Simulation summary

SrCaZnP2 in Cmc2_1
functional: DFT-LDA
calculated lowest direct band-gap energy E_dir: 0.998 eV

La2ScPdO6 in C2/m, neutral H interstitial, 30-atom cell, from the pure elements
functional: r2SCAN+rVV10
defect formation energy: -0.30 eV

Nb2MoGe6 in C222
functional: DFT-LDA
D(E) averaged from about 0.2 eV below to about 0.2 eV above E_F: 0.345 states/eV per atom

NiAu6Cu5 in Immm, (001) face, 6.0 Å film
functional: GGA-PBEsol
work function Φ: 5.06 eV

Pd2Ni3PtSi4 in Amm2
functional: r²SCAN
bulk modulus B_0: 201 GPa

Ga4N3P in Pm
functional: GGA-PBEsol
E_f: -0.38 eV/atom

V3CoGaSe8 in R3m, P replacing Se (P_Se) (next to 1 Ga and 3 V), 1 in 16
functional: HSE12
total magnetization of the cell: 9 Bohr magnetons
highest spin moment of any atom: 1.764 Bohr magnetons

Li2Pb2S3 in C2/m
functional: HSE
G_H: 19.23 GPa
VRH-averaged elastic modulus E: 46.81 GPa
VRH Poisson's ratio: 0.217
v_L (polycrystal): 3.152 km s⁻¹
v_t (polycrystal): 1.894 km s⁻¹
Debye characteristic temperature from elastic data: 218.6 K

BaSr3O8 in Immm
functional: SevenNet-l3i5+D3(BJ) (machine-learned potential)
remark: doubtful: the cell and its end members may not have kept one structure
ΔE_mix vs. I4/mmm BaO2 and I4/mmm SrO2: 14.87 meV per atom

MgNi2In in P63/mmc
functional: PET-OMat-S (machine-learned potential)
G_H: 41.39 GPa
VRH-averaged elastic modulus E: 109.2 GPa
second-order elastic constant C11: 157.8 GPa
second-order elastic constant C12: 72.27 GPa
second-order elastic constant C13: 59.81 GPa
second-order elastic constant C33: 214.7 GPa

La2InGe in Amm2, neutral In-on-La antisite (next to 3 Ge and 4 In), 28-atom cell, from the pure elements
functional: r²SCAN
defect formation energy: 1.29 eV

FeCoPt4Ni2 in I4/mmm
functional: EAM (force field)
frequency of the lowest Γ-point optical mode (negative values denote imaginary frequencies): 78.80 cm-1

CaSn2Te3 in Immm, (010) face, 9.4 Å film
functional: HSE
surface energy γ: 0.27 J m-2

Cs2HgSnTe4 in I-42m, In replacing Hg (In_Hg), 1 in 4
functional: SevenNet-l3i5 (machine-learned potential)
substitution energy: -0.49 eV

Cs2NiBrCl5 in I4mm
functional: PET-OMat-S (machine-learned potential)
bulk modulus B_0: 11 GPa

LaY2ScIn4 in R-3m
functional: r²SCAN
E_f: -0.57 eV/atom

BaCu8P4 in P-1, Au replacing Cu (Au_Cu) (11-fold site), 1 in 16
functional: r²SCAN
substitution energy: 0.64 eV

4H-ZnS, Ni replacing Zn (Ni_Zn) (site 2 of 2), 1 in 16
functional: GGA-PBEsol
calculated width of the largest electronic gap close to E_F: 1.224 eV
calculated occupied-unoccupied gap: 0.000 eV
expt.: undoped ZnS (4H, P63mc): band gap 3.85 eV

PrAgSb2 in P4/nmm, (101) face, 8.0 Å film
functional: GGA-PBEsol
D(E) averaged from about 0.2 eV below to about 0.2 eV above E_F: 2.041 states/eV per atom
spin polarisation near the Fermi level: 83.90 %
highest spin moment of any atom: 2.179 Bohr magnetons

CaTi4O8 in R-3m, neutral Ti vacancy (site 1 of 2), 26-atom cell
functional: GGA-PBEsol
D(E) averaged from about 0.4 eV below to about 0.4 eV above E_F: 0.553 states/eV per atom

PbGe4O9 in C2, neutral vacancy on the O sublattice (V_O) (site 5 of 5), 28-atom cell
functional: r²SCAN
average outward breathing displacement of the defect's nearest neighbours: -0.265 Å
maximum displacement of a host atom from its unrelaxed position: 0.269 Å

Ba2Tb2Co4O11 in Pmmm
functional: GGA-PBEsol
length of lattice vector a: 3.731 Å
b: 7.392 Å
c: 7.750 Å
expt.: a = 3.868, b = 7.513, c = 7.814 Å (diffraction, on the paper's own axes)

TaNbC2 in P4/nmm, neutral vacancy on the C sublattice (V_C) (next to 5 Nb and 1 Ta), 32-atom cell
functional: r²SCAN
D(E) averaged from about 0.4 eV below to about 0.4 eV above E_F: 0.309 states/eV per atom

Ti3MnPd4 in P4/mmm, neutral Mn-on-Ti antisite defect (Mn_Ti) (8-fold site), 32-atom cell
functional: GGA-PBEsol
D(E) averaged from about 0.4 eV below to about 0.4 eV above E_F: 0.662 states/eV per atom
spin polarisation near the Fermi level: -3.93 %
total magnetization of the cell: 3.704 Bohr magnetons
highest spin moment of any atom: 3.633 Bohr magnetons